Experimentally, Fe0.25Co0.25Ni0.25Pd0.25 (alloy, Fm-3m) has a saturation moment per atom of 1.478 μB (magnetization isotherm at 50 K). DFT (PBEsol) predicts that FeCoPdNi (Pmmm) has a net moment of 1.4 μB per atom.
DFT (PBE) gives MnSnBi (Fmmm) ((010)-plane biaxial strain: -0.75%) a net moment of 1.0 μB per atom.
DFT (PBE) gives LaNdH6 (R-3m) (-1% uniaxial strain along [11-20]) a net moment of 0.4 μB per atom.
optB88-vdW predicts that CoNi2 (Fm-3m) has a net moment of 1.0 μB per atom.
LDA (VWN) predicts that PtFeNi6 (Fm-3m) (+1.5% biaxial strain in the (001) plane) has a net moment of 0.9 μB per atom.
As measured, LaCo2P2 (I4/mmm) has a net moment of 0.184 μB/atom (at 2 K, from Arrott plots of the magnetisation, on a single crystal). DFT (PBEsol) predicts that ThCr2Si2-type LaCo2P2 (I4/mmm) has a net moment of 0.2 μB per atom.
DFT (PBE) predicts that Ca7Ni4Sn13 (P4/m) has a net moment of 0.0 μB per atom.
DFT (r2SCAN) gives FeCo6Pt7 (P4/mmm) (external pressure of 10 GPa) a net moment of 1.3 μB per atom.